Compound	Space group	System	Method	Remark	Result	expt.
SnS2O6	P-3m1	-	SevenNet-l3i5+D3(BJ) (machine-learned potential)	-	formation enthalpy -1.22 eV per atom	-
ScTi5Fe4Cu2	I4/mmm	-	MACE-MPA-0 (machine-learned potential)	-	formation enthalpy -0.24 eV per atom	-
monoclinic H<sub>2</sub>CdF<sub>4</sub>	C2/m	-	DFT-HSE06	-	calculated E<sub>gap</sub> 6.69 eV	-
tetragonal Ga<sub>5</sub>P<sub>2</sub>AsSb<sub>2</sub>	I-4m2	-3% biaxial strain in the (001) plane, other dimensions held	DFT-PBEsol	-	directional harmonic mean hole mass ⟨1/m<sub>h</sub>*⟩⁻¹ 0.120 mₑ; E<sub>strained</sub> − E<sub>unstrained</sub> 22.61 meV/atom; average in-plane normal stress (+ tensile, − compressive) -5.252 GPa	-
rhombohedral As<sub>2</sub>Ga<sub>2</sub>S<sub>3</sub>Te<sub>3</sub>	R3m	-	LAK	doubtful: the average over energy may be far from the value at the Fermi level itself, and can even change the other way	DOS within ~0.2 eV of E<sub>F</sub> 0.121 states/eV per atom	-
tetragonal MnFe<sub>5</sub>Al<sub>4</sub>	P4/mmm	-	optB86b-vdW+SOC	-	DOS within ~0.2 eV of E<sub>F</sub> 1.098 states/eV per atom; maximum site-projected spin moment 1.775 μB; largest magnitude of the atomic orbital moment μ<sub>L</sub> 0.039 μB	-
Hf2Zr2Al3	P6/mmm	-1% biaxial strain in the (0001) plane	N12	-	V/N 18.9 A^3/atom	-
tetragonal Sc<sub>3</sub>CoPt<sub>2</sub>	P4/mmm	+1.5% biaxial strain in the (001) plane	DFT-PBEsol	-	strain component in the direction normal to (001) -1.762 %	-
tetragonal BaLaS<sub>2</sub>Cl	P4/nmm	-	DFT-r2SCAN	-	ρ<sub>calc</sub> 4.239 g/cm³; mean nearest-neighbour (NN) spacing 2.855 Å; cell parameter a 4.412 Å; length of lattice vector c 15.13 Å; Cl-site bond length averaged over the 4 nearest neighbours 3.024 Å	-
trigonal Hf<sub>3</sub>Br<sub>2</sub>Cl<sub>4</sub>	P3m1	-0.75% biaxial strain in the (0001) plane	PET-OMat-S+D3(BJ) (machine-learned potential)	-	V/N 21.9 A^3/atom	-
RhAlCu2	Pmm2	-2% biaxial strain in the (001) plane	DFT-r2SCAN	-	longest center-to-vertex distance in the Rh coordination polyhedron 2.768 Å; strain component in the direction normal to (001) 1.986 %	-
alpha-As	-	+4.5% uniaxial strain along [11-20]	rVV10	-	V/N 24.0 A^3/atom	unstrained As (R-3m): volume = 21.30 Å³/atom (4 K, diffraction)